Simulation summary

With HSE06 hybrid DFT, we obtain for CsPb2Cl5 [Immm, #71] a computed energy gap of 4.35 eV. When CsPb2Cl5 (I4/mcm) is measured, the optical gap is 4.46 eV (powder, diffuse reflectance onset).

With SevenNet-0 (machine-learned potential), we obtain for a tin substitutional on aluminum (SnAl) in NiZnAl4 [Fddd, #70] (substitution level 1/16) a substitution energy of 0.42 eV.

Calculations on a slab model of the (100) surface of HfGe2BiO8 (thickness of about 10 Å, with substitution of the outermost O by Se) with DFT (PBEsol) (remark: doubtful) yield a N(E) within ~0.2 eV of EF of 0.143 states/eV per atom.

With DFT (PBEsol), we obtain for the (100) face of TiNb4 [C2/m, #12] (6.7 Å thick film) a N(E) within ~0.2 eV of EF of 1.280 states/eV per atom.

Calculations on the (100) face of BaVAs2O8 [C2/m, #12] (12.3 Å thick film) with vdW-DF2 (remark: doubtful: it includes the strain energy of another functional's geometry) yield a surface formation energy of 0.35 J/m^2.

Calculations on the (110) surface of PbNbF6 [Fm-3m] (9.4 Å film) with DFT (PBEsol) yield a workfunction of 3.48 eV.

Calculations on TaMo3Se8 [Pm, #6] with r²SCAN+D3(BJ) yield a unit-cell edge length a of 6.674 angstrom, a cell parameter along the b axis of 3.350 angstrom, a c of 11.59 angstrom and a cell angle beta (conventional cell) of 106.5 °.

Calculations on TiMn7In [Imm2, #44] with vdW-DF-cx (remark: doubtful: it includes the strain energy of another functional's geometry) yield a formation energy of 0.08 eV/atom.

With DFT (PBEsol), we obtain for the (010) face of Y2SSe2 [Immm, #71] (5.6 Å thick film) a surface formation energy of 0.43 J/m^2.

With SOGGA11, we obtain for a gold substitutional on hafnium (AuHf) in cotunnite HfO2 (substitution level 1/8) a net spin magnetization integrated over the cell of 1.004 μB and a highest spin moment of any atom of 0.308 μB.

With HSE06 hybrid DFT, we obtain for the (11-20) surface of RbLi2YCl6 [R-3] (13.0 Å film) a surface formation energy of 0.19 J/m^2.

Calculations on the (11-20) face of Mo3MnAl2C2 [P3m1, #156] (5.9 Å thick film) with DFT (PBEsol) yield a N(E) within ~0.2 eV of EF of 0.809 states/eV per atom, a spin polarization near the Fermi level of -7.59 % and a highest spin moment of any atom of 2.289 μB.

With HSE12s, we obtain for the (110) surface of MgAgP [F-43m] (8.6 Å film) (remark: doubtful: it includes the strain energy of another functional's geometry) a surface formation energy of 0.70 J/m^2.

With DFT-LDA, we obtain for Ni2AgSi [P4/mmm, #123] a computed energy gap of 0.00 eV.

With HSEsol, we obtain for a slab model of the (11-20) surface of NiAuSnSb (≈10-Å-thick layer with the outermost Sn substituted by Ge, indices in the ordered crystal's lattice basis) a workfunction of 4.79 eV.

Calculations on the (100) face of Hg3STe2 [Imm2, #44] (6.7 Å thick film) with DFT (PBEsol) yield a computed Eg (direct) of 0.798 eV.

With r2SCAN meta-GGA, we obtain for a neutral vacant aluminum site (VAl) (site 2 of 3) in GaAl7As4Sb4 [R3, #146] (32-atom cell, μi = μi(pure element)) an E_form of 2.22 eV.

Calculations on a chlorine substitutional on sulfur (ClS) (next to 1 Sn and 2 Ti) in a sheet of Hf2Ti2SnS10 (substitution level 1/30) with WC yield a workfunction of 5.68 eV.

Calculations on LaScI2Br2 [Pm, #6] with DFT-LDA yield a N(E) within ~0.4 eV of EF of 0.735 states/eV per atom.

With DFT (PBEsol), we obtain for a chlorine substitutional on oxygen (ClO) (site 1 of 3) in La2HfO5 [C2/c, #15] (2.5% Cl-doped) a net spin magnetization integrated over the cell of 1 μB and a highest spin moment of any atom of 0.054 μB.

With HISS, we obtain for YCuSnS3 [Ama2, #40] a computed largest eigenvalue gap in the neighborhood of the Fermi level of 2.381 eV and a computed E_gap (HOMO-LUMO) of 2.381 eV.

With r2SCAN meta-GGA, we obtain for Hf2TiN2 [C2/m] a shortest interatomic distance d_min of 2.044 angstrom.

With DFT (PBEsol), we obtain for the (001) face of Ta5NbW6 [Immm, #71] (6.8 Å thick film) a surface formation energy of 3.25 J/m^2.

With PET-OMat-S (machine-learned potential), we obtain for Zn2Ge2P3Sb [C2] a bulk modulus B of 63 GPa.